rock-salt HfN [Fm3̄m] by vdW-DF-cx => single-crystal elastic constant C33 645 GPa, single-crystal elastic constant C44 117 GPa, single-crystal elastic constant C66 117 GPa [measured: C44 150 GPa (295 K, neutron scattering)]
AlO(OH) [Pmn21] by DFT (PBE) => single-crystal elastic constant C33 306 GPa, single-crystal elastic constant C44 149 GPa, single-crystal elastic constant C66 116 GPa
pyrite FeS₂ [Pa3̄] by r2SCAN0 => single-crystal elastic constant C33 341 GPa, single-crystal elastic constant C44 119 GPa, single-crystal elastic constant C66 119 GPa [measured: C44 109.4 GPa (cubic, single crystal)]
HgTe [F4̄3m] by OFR2 => single-crystal elastic constant C33 52.0 GPa, single-crystal elastic constant C44 19.8 GPa, single-crystal elastic constant C66 19.8 GPa [measured: C44 20.4 GPa (single crystal, 290 K)]
NdB₆ [Pm3̄m] by AM05 => single-crystal elastic constant C33 480 GPa, single-crystal elastic constant C44 64.5 GPa, single-crystal elastic constant C66 64.5 GPa [measured: C44 59 GPa (single crystal, 200 K, ultrasonic)]
C15 TaV₂ by DFT (PBE) => single-crystal elastic constant C33 256 GPa, single-crystal elastic constant C44 29.3 GPa, single-crystal elastic constant C66 29.3 GPa
monoclinic Cu₂GeS₃ by PBE0 => single-crystal elastic constant C33 137 GPa, single-crystal elastic constant C44 31.2 GPa, single-crystal elastic constant C66 39.2 GPa
Ge by revPBE+D3 => single-crystal elastic constant C33 111 GPa, single-crystal elastic constant C44 61.4 GPa, single-crystal elastic constant C66 61.4 GPa [measured: C44 68.3 GPa (single crystal, 300 K)]
CeSn₃ [Pm3̄m] by revPBE => single-crystal elastic constant C33 82.3 GPa, single-crystal elastic constant C44 39.4 GPa, single-crystal elastic constant C66 39.4 GPa
rutile MgF₂ by PBE+D3 => single-crystal elastic constant C33 193 GPa, single-crystal elastic constant C44 52.1 GPa, single-crystal elastic constant C66 93.6 GPa [measured: C33 199 GPa (tetragonal, single crystal, 298 K), C44 55.4 GPa (single crystal), C66 97.8 GPa (single crystal, 298 K, ultrasonic pulse)]
sillenite Bi₁₂TiO₂₀ by r2SCAN+D3 => single-crystal elastic constant C33 136 GPa, single-crystal elastic constant C44 26.5 GPa, single-crystal elastic constant C66 26.5 GPa [measured: C44 24 GPa (295 K)]
LiGaO2 [Pna21] by DFT (r2SCAN) => single-crystal elastic constant C33 163 GPa, single-crystal elastic constant C44 53.1 GPa, single-crystal elastic constant C66 53.9 GPa
YbAs [Fm-3m] by vdW-DF3-opt2 => single-crystal elastic constant C33 160 GPa, single-crystal elastic constant C44 17.9 GPa, single-crystal elastic constant C66 17.9 GPa [measured: C44 47 GPa (NaCl structure, single crystal, Brillouin scattering)]
kagome-staircase Ni₃V₂O₈ by PBE0 => single-crystal elastic constant C33 240 GPa, single-crystal elastic constant C44 66.3 GPa, single-crystal elastic constant C66 68.1 GPa
RhSb₃ [Im3̄] by r2SCAN0 => single-crystal elastic constant C33 223 GPa, single-crystal elastic constant C44 62.1 GPa, single-crystal elastic constant C66 62.1 GPa
antifluorite Na₂S by B3LYP => single-crystal elastic constant C33 56.3 GPa, single-crystal elastic constant C44 18.6 GPa, single-crystal elastic constant C66 18.6 GPa [measured: C44 21.3 GPa (antifluorite)]
marcasite-type FeSe₂ by BLYP => single-crystal elastic constant C33 195 GPa, single-crystal elastic constant C44 62.9 GPa, single-crystal elastic constant C66 87.2 GPa
Bi2MnTe4 [R-3m] by rev-vdW-DF2 => single-crystal elastic constant C33 40.6 GPa, single-crystal elastic constant C44 23.3 GPa, single-crystal elastic constant C66 21.9 GPa
half-Heusler TiNiSn [F4̄3m] by DFT (PBE) => single-crystal elastic constant C33 220 GPa, single-crystal elastic constant C44 65.6 GPa, single-crystal elastic constant C66 65.6 GPa
tetragonal AgGaS₂ by SCAN => single-crystal elastic constant C33 80.1 GPa, single-crystal elastic constant C44 24.1 GPa, single-crystal elastic constant C66 34.3 GPa [measured: C33 75.8 GPa (tetragonal, single crystal, 298 K), C44 24.1 GPa (chalcopyrite, Brillouin scattering), C66 30.8 GPa (tetragonal, single crystal, 298 K)]
cubic TlMnCl₃ by MS2 => single-crystal elastic constant C33 69.0 GPa, single-crystal elastic constant C44 17.3 GPa, single-crystal elastic constant C66 17.3 GPa
Pt by rev-vdW-DF2 => single-crystal elastic constant C33 323 GPa, single-crystal elastic constant C44 63.1 GPa, single-crystal elastic constant C66 63.1 GPa [measured: C44 76.5 GPa (single crystal, 300 K)]
MnAl₂O₄ spinel [Fd3̄m] by PBE0 => single-crystal elastic constant C33 276 GPa, single-crystal elastic constant C44 114 GPa, single-crystal elastic constant C66 114 GPa [measured: C44 124.9 GPa (single crystal, Brillouin scattering)]
trippkeite CuAs₂O₄ by MS2 => single-crystal elastic constant C33 153 GPa, single-crystal elastic constant C44 12.6 GPa, single-crystal elastic constant C66 19.3 GPa
MnB4 [P21/c] by vdW-DF3-opt2 => single-crystal elastic constant C33 538 GPa, single-crystal elastic constant C44 237 GPa, single-crystal elastic constant C66 232 GPa
gamma′-Ni₃Al [Pm3̄m] by LAK => single-crystal elastic constant C33 237 GPa, single-crystal elastic constant C44 137 GPa, single-crystal elastic constant C66 137 GPa [measured: C44 125 GPa (quoted from Yoo)]
NiSO₄·H₂O [C2/c] by DFT (LDA) => single-crystal elastic constant C33 116 GPa, single-crystal elastic constant C44 42.0 GPa, single-crystal elastic constant C66 27.4 GPa
C15 ZrMo2 [Fd-3m] by HSEsol => single-crystal elastic constant C33 297 GPa, single-crystal elastic constant C44 77.4 GPa, single-crystal elastic constant C66 77.4 GPa
CuSiO₃·H₂O [R3̄] by DFT (LDA) => single-crystal elastic constant C33 182 GPa, single-crystal elastic constant C44 41.3 GPa, single-crystal elastic constant C66 42.9 GPa
TbPO₄ [I4₁/amd] by LAK => single-crystal elastic constant C33 373 GPa, single-crystal elastic constant C44 71.7 GPa, single-crystal elastic constant C66 17.0 GPa
zinc-blende CdS [F4̄3m] by MS2 => single-crystal elastic constant C33 72.6 GPa, single-crystal elastic constant C44 25.5 GPa, single-crystal elastic constant C66 25.5 GPa
cubic ThO₂ by optB88-vdW => single-crystal elastic constant C33 355 GPa, single-crystal elastic constant C44 73.3 GPa, single-crystal elastic constant C66 73.3 GPa [measured: C44 79.48 GPa (fluorite, single crystal, 300 K, time-domain Brillouin scattering)]